Benchmark for C50H56F4N4S2 (P-1)

Volume: calculated: rVV10 9.075 Å³/atom | measured: 9.86 Å³/atom (293 K, diffraction)